Q: What does DFT (LDA) give for ScAlN2 (R-3m) (-1% biaxial strain in the (0001) plane)?
A: The volume is 9.4 Å³ per atom.

Q: What does AM05 give for B2 MnNi (Pm-3m, No. 221) (remark: without LO-TO splitting)?
A: The highest zone-center phonon frequency is 260 cm⁻¹.

Task: estimate the DFT-PBE result for L10 PtZn (P4/mmm, No. 123) (remark: without LO-TO splitting).
Answer: highest zone-center phonon frequency 190 cm⁻¹

Q: What does r²SCAN+rVV10 give for PbZnSeTe (P3m1, No. 156) (using the PbCdSeTe cell parameters)?
A: The hole mass (harmonic mean over directions) is 0.512 m_e.

Task: estimate the DFT-PBEsol result for FeCl3 (Pm-3m) (at 8 GPa).
Answer: computed band gap 0.42 eV

Task: estimate the DFT (LDA) result for CSiO4 (C2221, No. 20).
Answer: hole mass (harmonic mean over directions) 1.816 m_e and highest zone-centre vibration of the computed cell 1235 cm⁻¹

Task: estimate the DFT-PBEsol result for HfZrO4 (I41/a, No. 88) (under uniaxial strain of -1.2% in the [001] direction).
Answer: volume 10.8 Å³ per atom

Q: What does r²SCAN+D3(BJ) give for SnReS2Te2 (Pmn21, No. 31)?
A: The density of states within about 0.4 eV of the Fermi level is 0.460 states/eV per atom.

Task: estimate the DFT-PBEsol result for Si3C2Ge (Pmm2, No. 25) (-0.8% isotropic strain within the (010) plane) (remark: doubtful: the k-mesh, or the interpolation on it, may be too coarse).
Answer: lattice constant a 3.064 Å, lattice constant b 10.63 Å, lattice constant c 4.767 Å, density 3.869 g/cm³, mean distance to the nearest neighbour 1.978 Å and shortest distance from Ge to its first shell of neighbours 2.313 Å

Task: estimate the DFT (LDA) result for Ag2PbPBr (Cmmm, No. 65) (using the K2PbPBr cell parameters) (remark: doubtful).
Answer: density of states within about 0.2 eV of the Fermi level 0.482 states/eV per atom

Task: estimate the DFT-PBEsol result for HfZrIrP (Pm, No. 6).
Answer: density of states within about 0.2 eV of the Fermi level 0.653 states/eV per atom

Task: estimate the DFT-PBEsol result for β-Ga2O3 (C2/m, No. 12) (+2% isotropic strain within the (100) plane).
Answer: volume 10.7 Å³ per atom
Measurements on unstrained Ga2O3 (C2/m) find a volume of 10.44 Å³/atom (273 K, diffraction).

Q: What does DFT-r2SCAN give for Ca4AsBiO (I4mm, No. 107)?
A: The hole mass (harmonic mean over directions) is 0.305 m_e, the shear modulus (Hill average) is 37.49 GPa, the Young's modulus (Hill average) is 90.41 GPa, the elastic constant C11 is 110.8 GPa and the elastic constant C12 is 28.21 GPa.

Task: estimate the DFT-r2SCAN result for WMoN2 (Cc, No. 9) (-1% isotropic strain within the (001) plane).
Answer: longest distance from N to its first shell of neighbours 2.246 Å and strain normal to the (001) plane 0.718 %

Task: estimate the DFT-PBEsol result for PdMg (R-3m, No. 166).
Answer: bulk modulus 101 GPa

Q: What does WC give for LaTaO4 (P-4m2, No. 115) (using the LuTaO4 cell parameters)?
A: The computed band gap is 1.43 eV.